Calculated properties

Formula & Space group & Case & Method & Calculated smallest direct gap [eV] & observed \\
\hline
BaSiF6 & Fm-3m & +3% biaxial strain in the (001) plane & HISS & 9.828 & - \\
rhombohedral Be1 S3 Te2 Zn4 & R3m & under biaxial strain of +2% in the (10-10) plane & N12-SX & 1.229 & - \\
monoclinic aluminum niobate & - & uniaxially strained by -1.5% along [010] & PBE0+SOC & 6.200 & - \\
orthorhombic Al1 B1 P2 & Pmn2$_1$ & - & GW (G0W0@PBEsol) & 1.317 & - \\
trigonal Br6 Li1 Rb2 Rh1 & P-3m1 & uniaxially strained by +3% along [11-20] & HSE06 & 2.830 & - \\
monoclinic Mg1 O6 Sr2 Te1 & C2/m & - & LC-ωPBE+SOC & 10.25 & - \\
monoclinic Cs1 F4 O2 Os1 Rb1 & Cm & under biaxial strain of +1.5% in the (001) plane & MS2 & 1.672 & - \\
orthorhombic Ge1 Si1 & Fmmm & P = 3 GPa & M06-SX & 0.404 & - \\
rhombohedral Cd1 Mg1 Se5 Zn3 & R3m & at the lattice parameters of MgCdZn$_3$S$_5$ & r²SCAN & 2.106 & - \\
rhombohedral Al2 H6 Ra1 & R3m & - & N12 & 2.028 & - \\
monoclinic strontium aluminate & C2 & - & HSE06 & 6.046 & SrAl2O4 (P21): band gap 6.5 eV \\
monoclinic Ag1 Se4 Sr2 Y1 & P2/m & - & LDA & 1.176 & - \\